Computed values

Compound & Symmetry & System & Method & Remark & Result & experiment \\
\hline
La4Y2O9 & C2/m & at 5 GPa & PBEsol & - & longest center-to-vertex distance in the La coordination polyhedron 2.753 Å; volume change -3.708 % & - \\
GeWTe8 & P422 & - & PBEsol & - & lowest zone-centre optic mode frequency (negative when imaginary) -35.75 cm⁻¹ & - \\
WMo3S6Se2 & Pm & - & PBE+D3(BJ) & - & average nearest-neighbor distance at the 6-coordinate W site 2.444 Å & - \\
ellisite (Tl₃AsS₃) & - & - & rSCAN & doubtful: it includes the strain energy of another functional's geometry & heat of formation -0.4 eV atom⁻¹ & - \\
willemite-II Si₃N₄ & I-43d, no. 220 & +1% (111) biaxial strain & PBE & - & lattice parameter a 6.523 Å; theoretical density 3.358 g/cm^3; average nearest-neighbor distance ⟨dNN⟩ 1.761 Å; minimum distance from N to its nearest neighbors 1.760 Å; longest center-to-vertex distance in the N coordination polyhedron 1.770 Å; strain perpendicular to the (111) plane -0.408 % & unstrained Si3N4 (hexagonal): density 3.2 g/cm³ (293 K) \\
ordered Sc₀.₈In₀.₂N & R-3m, no. 166 & +2% (0001) biaxial strain & PET-OMat-S (machine-learned potential) & - & E(ε) − E(0) 12.32 meV/atom; average in-plane stress (tensile positive) 8.127 GPa & - \\
ordered In₀.₅Ga₀.₂₅Al₀.₂₅N & I-4, no. 82 & - & PW91 & - & computed energy band gap 0.9 eV & - \\
Cr1 O3 & Ama2, no. 40 & +1% strain applied along the [100] axis & r²SCAN+D3(BJ) & doubtful & average nearest-neighbor distance ⟨dNN⟩ 1.628 Å; minimum distance from Cr to its nearest neighbors 1.584 Å & - \\
Y2Ru3Fe3Si4 & P2/m & - & PBEsol & - & average nearest-neighbor distance at the 20-coordinate Y site 3.207 Å & - \\
Fe1 Mn1 Ni1 & P3m1, no. 156 & - & PBEsol & - & density of states N(E) averaged over approximately EF ± 0.2 eV 1.285 states/eV per atom; average band velocity magnitude at EF 2.797 10⁵ m/s; intraband plasma frequency ωp (isotropic average) 5.877 eV; bare in-plane plasma frequency ωp,ab 6.714 eV; intraband plasma energy for polarisation parallel to the c axis 3.667 eV; orientation-averaged ρλ product 5.627 10⁻¹⁶ Ω m² & - \\
C1 Ge2 Si3 & P3m1, no. 156 & -3% (0001) biaxial strain & SevenNet-0 (machine-learned potential) & - & E(ε) − E(0) 11.74 meV/atom; average in-plane stress (tensile positive) -3.488 GPa & - \\
Co1 Mo1 & P-6m2, no. 187 & lattice parameters set to MoRu values & PBEsol & - & density of states N(E) averaged over approximately EF ± 0.2 eV 1.142 states/eV per atom; average band velocity magnitude at EF 3.469 10⁵ m/s; spin polarization around the Fermi energy -14.48 %; largest single-site spin moment (m_max) 0.805 μB & - \\
ordered GaP₀.₂₅As₀.₇₅ & I-42m, no. 121 & - & HSE06@PBE & - & computed min. direct gap 1.212 eV & GaP0.25As0.75 (alloy, F-43m): band gap 1.72 eV (film, photoluminescence) \\
ordered Sc₀.₅Al₀.₅N & C2/m, no. 12 & under +1.5% shear between [010] and [100] & PBEsol & - & harmonic average of the effective mass of holes over crystal directions 0.413 m_0; E(ε) − E(0) 0.945 meV/atom; shear stress τ 2.050 GPa & - \\
WMoS2Se2 & P-6m2 & at 4 GPa & r2SCAN & - & computed energy band gap 0.6 eV & WMoS2Se2 (alloy, P63/mmc): optical gap 1.74 eV (nanostructure, UV-Vis absorbance) \\
As2 Ga3 P1 & P3m1, no. 156 & +1% (0001) biaxial strain & GW (G₀W₀@PBEsol) & - & computed energy band gap 1.0 eV & - \\
Ge2 Pb1 Si1 & P-4m2, no. 115 & lattice parameters set to SnSiGe₂ values & PBEsol & doubtful: differences from other cells or methods may come from unequal k-meshes, smearings or other settings & Hill shear modulus 28.07 GPa; Young's modulus E in the Hill approximation 74.22 GPa; C11 111.9 GPa; C12 42.74 GPa; C13 55.41 GPa; C33 94.22 GPa & - \\
Ge2 Pd1 Si2 Ti3 & Pm, no. 6 & - & rev-vdW-DF2 & - & density of states N(E) averaged over approximately EF ± 0.2 eV 0.700 states/eV per atom & - \\
ordered Ga₀.₈₇₅Al₀.₁₂₅P₀.₂₅As₀.₇₅ & R3, no. 146 & - & GFN1-xTB (tight binding) & - & C44 36.06 GPa; Poisson's ratio νH in the Hill approximation 0.248; empirically predicted hardness HV 5.309 GPa; speed of sound (longitudinal, polycrystalline) 4.593 km s⁻¹; isotropic aggregate VS 2.658 km s⁻¹; Debye temperature from elastic wave velocities 316.3 K & - \\
Bi2 Ge1 S4 & - & two-dimensional structure & LDA & doubtful & workfunction 6.2 eV & - \\
Cr1 Na1 Se2 & R-3m, no. 166 & -0.75% strain applied along the [1-100] axis & MACE-MPA-0 (machine-learned potential) & - & E(ε) − E(0) 0.312 meV/atom; uniaxial stress (tension positive) -0.624 GPa & - \\
Ca1 Cd1 Sb2 Zn1 & P3m1, no. 156 & -2% (0001) biaxial strain & PBE & - & E(ε) − E(0) 6.264 meV/atom; average in-plane stress (tensile positive) -1.875 GPa & - \\
fergusonite LaNbO₄ & - & +1.5% (001) biaxial strain & HSE06@PBE & - & computed min. direct gap 5.868 eV & unstrained LaNbO4 (monoclinic fergusonite, C2/c): band gap 4.35 eV (powder, UV-vis diffuse reflectance) \\
Cs2 Ge3 I9 Rb1 & P-3m1, no. 164 & - & PET-OMAD-S (machine-learned potential) & without LO-TO splitting & top zone-centre optical mode 143 cm⁻¹ & - \\